Simulation summary

* zircon lutetium orthovanadate, point defect Br(O), site fraction 1/24: RS-DDH calculated widest band gap in the vicinity of the Fermi level 3.447 eV, calculated E_gap (HOMO-LUMO) 3.447 eV, net magnetic moment of the simulation cell (spin only) 1 Bohr magnetons, highest spin magnetic moment among all atomic sites 0.751 Bohr magnetons [observed: LuVO4 (I41/amd): optical gap = 3.76 eV (at an unstated temperature, by optical absorption, on a single crystal)]
* SrBaNaO6At [F-43m, #216]: DFT-LDA harmonic mean of the directional hole effective masses 1.376 mₑ
* Sr2SbBr [R-3m, #166], point defect Te(Sb), site fraction 1/7: HSE06 hybrid DFT (remark: doubtful: it includes the strain energy of another functional's geometry) ΔE_sub -0.5 eV
* Zn2CuPt9 [P4/mmm, #123], neutral point defect V(Pt) (site 1 of 4), pure-element reservoirs, 48-atom supercell: r2SCAN meta-GGA (remark: doubtful) E_form 1.6 eV
* Sr2Cu2SSeF2 [P4mm]: HSE06 hybrid DFT calculated band gap 2.6 eV
* NiCuMg2Ge2 (010) surface [Ibam, #72], thickness t = 6.2 Å: HSE06 hybrid DFT work function Φ 3.7 eV
* InSc5N6 [Pmmm, #47], neutral point defect V(Sc) (site 2 of 3), pure-element reservoirs, 48-atom supercell: DFT-LDA (remark: doubtful: it includes the strain energy of another functional's geometry) E_form 10.0 eV
* PdMn2Hf3 (110) surface [P4/mmm, #123], thickness t = 6.7 Å: HSEsol calculated band gap 0.0 eV
* ScY3O [R-3m, #166], point defect Cl(O), site fraction 1/7: DFT (PBEsol) ΔE_sub 3.1 eV
* Ga3ZnCu4Ca2 [P-4m2, #115], neutral point defect Cu(Ga) (5-fold site), supercell size: 30 atoms: r2SCAN meta-GGA average outward displacement of the defect's nearest neighbors -0.095 angstrom, maximum displacement of a host atom from its unrelaxed position 0.281 angstrom
* NbNiP2 [P63/mmc, #194]: r²SCAN+rVV10 calculated band gap 0.0 eV
* LuYO3 [Cm, #8], point defect N(O) (site 7 of 9), site fraction 1/18: revPBE0 calculated E_gap (HOMO-LUMO) 3.102 eV, net magnetic moment of the simulation cell (spin only) 1 Bohr magnetons
* Al6As5Sb [R3, #146], neutral point defect V(Al) (site 4 of 4), pure-element reservoirs, 48-atom supercell: MS2 (remark: doubtful: it includes the strain energy of another functional's geometry) E_form 4.8 eV
* AlPdCaSi2 [I-4m2, #119]: DFT (PBEsol) (remark: without LO-TO splitting) highest optical phonon frequency at Γ 453 1/cm
* CoRuTa2Si2 [R-3m, #166], neutral point defect Ru(i), supercell size: 24 atoms: rev-vdW-DF2 density of states within about 0.4 eV of the Fermi energy 0.522 states/eV per atom
* HgSrO2, thin (11-20)-oriented layer, roughly 12 Å in thickness, outermost Hg sites occupied by Mg: HSEsol electron affinity χ 1.8 eV
* Co9WNb2 [P4/mmm, #123], point defect Ta(Nb), site fraction 1/8: r2SCAN meta-GGA unit-cell parameter a 3.589 angstrom, lattice constant c 10.75 angstrom, ⟨d⟩ from the doped site to its 12 NNs 2.549 angstrom, per-atom volume change ΔV/V_0 -0.013 %
* YInO3 [P63cm], W substituting for In, 1 in 6: r²SCAN+D3(BJ)-ATM calculated widest band gap in the vicinity of the Fermi level 1.415 eV, calculated E_gap (HOMO-LUMO) 0.224 eV [observed: undoped YInO3 (P63cm): band gap = 3.8 eV (powder, diffuse reflectance edge)]
* BaYB12 [P4/mmm], Ga substituting for B (site 1 of 3), 1 in 24: AM05 density of states within about 0.4 eV of the Fermi energy 0.076 states/eV per atom
* CrPO5 [P4/n]: rVV10 elastic constant C44 33.48 GPa, highest spin magnetic moment among all atomic sites 0.791 Bohr magnetons, isotropic Poisson ratio (VRH) 0.181
* PdNi7Zr4Sb4 [P-6m2, #187], pair in the close arrangement: HSE06 hybrid DFT (remark: doubtful: it includes the strain energy of another functional's geometry) defect–defect interaction energy (negative if attractive) -0.004 eV
* Mn7LaO12 [Im-3, #204], neutral point defect V(Mn) (4-fold site), pure-element reservoirs, 40-atom supercell: BEEF-vdW (remark: doubtful: it includes the strain energy of another functional's geometry) E_form 2.7 eV
* Sn7Au2Ni4, thin (001)-oriented layer, about 8 Å thick, orientation given in the ordered crystal's axes, with indium in place of the outermost tin: DFT (PBEsol) average nearest-neighbor distance ⟨d_NN⟩ 2.540 angstrom, z_max − z_min of the atomic positions 6.910 angstrom, separation between a replacement atom and the closest atom in the rest of the thin film 2.542 angstrom
* tetrataenite (FeNi): r²SCAN+rVV10 total magnetic moment per atom 1.7 μB/atom [observed: Fe0.5Ni0.5 (alloy, Fm-3m): saturation moment per atom = 1.69 μB (experimental value quoted from Swartzendruber et al.)]
* Ti3TaC2N2 [R-3m], Nb substituting for Ta, 1 in 4: r2SCAN meta-GGA ΔE_sub 0.2 eV
* GaHf5 [Cmmm, #65]: r2SCAN meta-GGA average volume per atom 21 A^3/atom
* LaCoBN [P4/nmm]: MACE-MPA-0 (machine-learned potential) minimum optical phonon frequency ω_min at the Γ point (imaginary modes negative) 97.99 1/cm
* CuNiSc (100) surface [Cmcm, #63], thickness t = 3.9 Å: HSE06 hybrid DFT density of states within about 0.2 eV of the Fermi energy 0.497 states/eV per atom
* Ba2YO3F [P4/nmm], (100) surface, 4.3 Å film: r²SCAN+D3(BJ) surface formation energy 0.7 J/m²
* Zn2MgO3 (10-10) surface [P-3m1, #164], thickness t = 5.2 Å: DFT (PBEsol) electron affinity χ 4.7 eV
* AuPd2Te6 [P-31m, #162]: HSE06 hybrid DFT density of states within about 0.2 eV of the Fermi energy 0.455 states/eV per atom
* GaIn4Pt [P4/mmm, #123]: r2SCAN meta-GGA average volume per atom 23 A^3/atom